crystal  symmetry  theory  result  expt.
Pd4LaSrSi4  P4/mmm, no. 123  r2SCAN  states at the Fermi level per eV per atom of its element (Sr 4d) 0.60; states at the Fermi level per eV per atom of its element (La 5d) 0.78; states at the Fermi level per eV per atom of its element (La 4f) 0.076; states at the Fermi level per eV per atom of its element (Pd 4d) 0.35; states at the Fermi level per eV per atom of its element (Si 3p) 0.47  -
Pu3PaNa4S8  R-3m, no. 166  r2SCAN  electrons per atom (filled shells, Pa 6d) 2.3; electrons per atom (filled shells, Pa 5f) 1.8; band centre from the Fermi level (filled shells, Pa 5f) -1.58 eV; electrons per atom (filled shells, Pu 6d) 1.9; electrons per atom (filled shells, Pu 5f) 5.4; band centre from the Fermi level (filled shells, Pu 5f) -0.99 eV  -
Al2IrLa  R-3m, no. 166  r2SCAN  interband ε2 (3 eV) 6.6; interband ε2 (5 eV) 7.6  -
BiPd2Sr2  Immm, no. 71  r2SCAN+rVV10  states at Fermi level with spin-orbit coupling 0.45 per eV per atom  -
Mn3P4O14  P-1, no. 2  r2SCAN+U  mean Bader basin volume (Mn) 10.4 Å³; mean Bader basin volume (P) 2.8 Å³; mean Bader basin volume (O) 15.8 Å³  -
BiSb3Te6  Cm, no. 8  r2SCAN+rVV10  gap slope with pressure -140 meV/GPa; calculated gap slope with log volume 3.99 eV; calculated least direct gap slope with log volume 3.99 eV; hydrostatic bulk modulus 28.4 GPa  BiSb3Te6 (alloy, R-3m): bulk modulus = 39 GPa (ultrasonic pulse-echo)
AlTlI4  P2_1/c, no. 14  r2SCAN+rVV10  electron density of states mass 2.0 m_e; effective density of conduction states at 300 K 7.2e+19 per cm³; distance to the next conduction band 0.00 eV; hole mass 3.1 m_e; hole density of states mass 4.0 m_e; effective density of valence states at 300 K 2e+20 per cm³  -
cubic Mn7CdO12  -  r2SCAN+U  log moment slope with log volume 0.35; hydrostatic bulk modulus 203 GPa  -
Pt4Y3Si2  C2/m, no. 12  r2SCAN  mean Bader basin volume (Y) 14.4 Å³; mean Bader basin volume (Pt) 25.8 Å³; mean Bader basin volume (Si) 13.8 Å³  -
V2Cr6Mn  C2/m  r2SCAN  elastic constant (C44) 85.9 GPa; elastic constant (C55) 95.2 GPa; elastic constant (C66) 83.9 GPa; elastic constant (C15) 29.4 GPa; elastic constant (C25) -9.0 GPa; elastic constant (C35) -20.5 GPa  -
IrFr3H6  Fm-3m, no. 225  HSE06  calculated least direct gap 4.03 eV; calculated band gap with spin-orbit coupling 3.66 eV; calculated least direct gap with spin-orbit coupling 3.66 eV  -
MnY4OS6  P6_3mc, no. 186  r2SCAN  formation energy -2.37 eV/atom  -
C9H11NO4S  P2_1, no. 4  r2SCAN+rVV10 shifted to the HSE06 gap  refractive index at 589 nm (along b) 1.68; refractive index at 589 nm (at 33° from a) 1.69; refractive index at 589 nm (at 22° from c) 1.80  -
V2ScBiO8  P-3m1, no. 164  r2SCAN shifted to the HSE06 gap  refractive index at 589 nm (across c) 2.15; refractive index at 589 nm (along c) 2.23  -
CuCaK2Br5  Cmc2_1, no. 36  r2SCAN+rVV10 shifted to the HSE06 gap  onset of direct absorption at 1 per μm 3.91 eV; calculated onset above band gap 0.08 eV; onset of direct absorption at 10 per μm 5.38 eV; direct absorption at 589 nm 0.00 per μm; efficiency of an ideal solar cell 0.5 μm thick by direct absorption 0.1 %  -
AlMnSm3S7  P6_3, no. 173  r2SCAN  quadrupole coupling size (Al) 0.977 MHz; highest NQR line (Al) 0.293 MHz  -
Zn5Cu2Ru  I4/mmm, no. 139  r2SCAN  width of hyperbolic range 0.00 eV; mean interband ε2 from 800 to 2500 nm 31  -
NpScLi2S4  P2/m, no. 10  r2SCAN  electrons per atom (filled shells, Sc 3d) 1.6; electrons per atom (filled shells, Np 6d) 2.1; electrons per atom (filled shells, Np 5f) 4.2; band centre from the Fermi level (filled shells, Np 5f) -0.93 eV; electrons per atom (filled shells, S 3p) 4.8; band centre from the Fermi level (filled shells, S 3p) -3.82 eV  -
Sn3CuZr5  P6_3/mcm, no. 193  r2SCAN  nearest neighbours (Zr–Cu) 2.70 Å; nearest neighbours (Zr–Zr) 2.93 Å; nearest neighbours (Zr–Sn) 2.95 Å  -
PuPbCs2O6  C2/m, no. 12  r2SCAN  hole mass (along b) 8.7 m_e; hole mass (at 3° from c) 11 m_e; hole mass (at 3° from the normal to the bc plane) 24 m_e  -
NiSrRb2F6  Fm-3m, no. 225  r2SCAN+U  mean Bader charge (Rb) 0.90 e; mean Bader charge (Sr) 1.69 e; mean Bader charge (Ni) 1.49 e; mean Bader charge (F) -0.83 e  -
CdMgTe2  I-42d, no. 122  r2SCAN+rVV10  distance to the next valence band 0.00 eV  -
Rh5NiHf6  Immm, no. 71  r2SCAN  field gradient Vzz (Ni) -0.48 ×10²¹ V/m²; field gradient's asymmetry (Ni) 0.65; quadrupole coupling size (Ni) 1.88 MHz; highest NQR line (Ni) 1.00 MHz  -
Pt5Ba2P  I4mm, no. 107  r2SCAN  colour CIELAB (L*) 75; colour CIELAB (a*) -1; colour CIELAB (b*) 2; colour CIELAB (C*) 2  -
IrPt2O6  C2/m, no. 12  r2SCAN+rVV10  hole mass (along b) 1.3 m_e; hole mass (at 19° from [101]) 3.0 m_e; hole mass (at 23° from [10−1]) 13 m_e  -
Na2FeGeF6  P1  r2SCAN+U  volume 13.5 Å³/atom  -
AuTi6As2  P-62m, no. 189  r2SCAN  plasma frequency 2.89 eV; rms Fermi velocity 2.88 ×10⁵ m/s; resistivity times mean free path 17.4 ×10⁻¹⁶ Ω m²; lowest plasma frequency 1.82 eV; highest plasma frequency 4.29 eV; resistivity times mean free path along best axis 7.65 ×10⁻¹⁶ Ω m²  -
Mn12O7F17  P1  r2SCAN+U shifted to the HSE06 gap  refractive index at long wavelengths 2.24; electronic permittivity 5.02; refractive index at 589 nm 2.18; birefringence at long wavelengths 1.013; birefringence at 589 nm 1.074; onset of direct absorption at 1 per μm 1.34 eV  -
Ga5Cu2La  Immm, no. 71  r2SCAN  width of hyperbolic range 0.00 eV; mean interband ε2 from 800 to 2500 nm 46  -
ZnAuNi  P2_1/m, no. 11  r2SCAN  nearest neighbours (Ni–Zn) 2.48 Å; nearest neighbours (Ni–Au) 2.64 Å  -
FeNaBr4  Pnma, no. 62  r2SCAN+U+rVV10  magnetic moment 0.00 μB/atom  -
CeY3B4O12  R32, no. 155  r2SCAN+U  electron density of states mass 23 m_e; effective density of conduction states at 300 K 2.8e+21 per cm³; distance to the next conduction band of its spin 0.03 eV; distance to the conduction bottom of the other spin 0.88 eV; hole density of states mass 27 m_e; effective density of valence states at 300 K 3.5e+21 per cm³  -